DFT results

Task: estimate the PBE result for NiAgCu2Al2 (P4mm) (1 + 1 superlattice).
Answer: mean atomic volume 14 Å3/atom

Task: estimate the PBEsol result for hcp iridium.
Answer: mean atomic volume 14 Å3/atom
As measured, Ir (Fm-3m) has a volume of 14.15 Å³/atom (diffraction).

Q: What does LDA give for In3NAs2 (Imm2)?
A: The mean atomic volume is 22 Å3/atom.

Q: What does PET-OMAD-S (machine-learned potential) give for YAlSi (Cmcm)?
A: The mean atomic volume is 19 Å3/atom.
Experiment gives YAlSi (Cmcm) a volume of 19.57 Å³/atom (diffraction).